Zn$_{6}$S$_{3}$SeTe$_{2}$ (Cm), neutral zinc-site vacancy (site 3 of 6), 24 atoms per supercell by PBEsol (remark: doubtful: it relaxed to a cell whose proportions differ from the given one's by over 8%) => calculated widest gap near the Fermi level 1.268 eV, calculated gap between filled and empty levels 0.000 eV
Ti2Si5C7 (R3m), N substituting for C (site 6 of 7), 3.57% N by PBEsol => calculated widest gap near the Fermi level 1.000 eV, calculated gap between filled and empty levels 0.000 eV
β-Al2TiO5 (Cmcm), Sn substituting for Ti, 1 in 6 by PBE0-1/3 => calculated widest gap near the Fermi level 6.630 eV, calculated gap between filled and empty levels 6.630 eV
CaCdPH (P6$_{3}$mc) by optB88-vdW => calculated widest gap near the Fermi level 1.155 eV, calculated gap between filled and empty levels 1.155 eV
Cd$_{5}$Zn$_{2}$S$_{6}$Se (R3m), neutral cadmium on the zinc site (next to 4 S), 42 atoms per supercell by r2SCAN => calculated widest gap near the Fermi level 1.607 eV, calculated gap between filled and empty levels 1.607 eV
BaCuAsS$_{4}$ (I-4), selenium substitutional on sulfur, with 6.25% selenium by EV93 => calculated widest gap near the Fermi level 1.244 eV, calculated gap between filled and empty levels 1.244 eV
CdZn$_{5}$S$_{4}$Te$_{2}$ (P3m1) by DSH => calculated widest gap near the Fermi level 1.552 eV, calculated gap between filled and empty levels 1.552 eV
silver tetrathiophosphate (Pmn2$_{1}$), chromium substitutional on silver (site 1 of 2), 1/12 substitution by PBEsol => calculated widest gap near the Fermi level 0.405 eV, calculated gap between filled and empty levels 0.405 eV; vs experimental value: undoped Ag3PS4 (Pmn21): band gap 2.43 eV (powder, diffuse reflectance)
MgSnPAs (I2$_{1}$2$_{1}$2$_{1}$), indium substitutional on tin, 1/8 substitution by HSE06 => calculated widest gap near the Fermi level 1.548 eV, calculated gap between filled and empty levels 0.000 eV
ZrSnSe4 (Cmc21), Br substituting for Se (site 4 of 4), 1 in 24 by MVS => calculated widest gap near the Fermi level 0.748 eV, calculated gap between filled and empty levels 0.000 eV
MgLa$_{3}$AlS$_{7}$ (P6$_{3}$), arsenic substitutional on sulfur (site 3 of 3), 1/14 substitution by PBEsol => calculated widest gap near the Fermi level 0.992 eV, calculated gap between filled and empty levels 0.000 eV
Ba4Ta2O9 (P63/m), Si substituting for O (5-fold site), 1 in 18 by TASK => calculated widest gap near the Fermi level 2.260 eV, calculated gap between filled and empty levels 1.464 eV
PbBrI (Pnma) by PBEsol => calculated widest gap near the Fermi level 2.381 eV, calculated gap between filled and empty levels 2.381 eV
In2Ga3PAs4 (Cm), neutral As vacancy (next to 2 Ga and 2 In), 30-atom cell by M05 => calculated widest gap near the Fermi level 0.907 eV, calculated gap between filled and empty levels 0.000 eV
Hf$_{2}$TiGeO$_{8}$ (P2), neutral titanium interstitial, 36 atoms per supercell by HSE06 => calculated widest gap near the Fermi level 2.235 eV, calculated gap between filled and empty levels 1.565 eV, net spin moment of the cell 2 μB, largest spin moment on one atom 0.715 μB
Cs$_{2}$NaMnH$_{6}$ (P-3m1) by MS2 (remark: doubtful) => calculated widest gap near the Fermi level 1.047 eV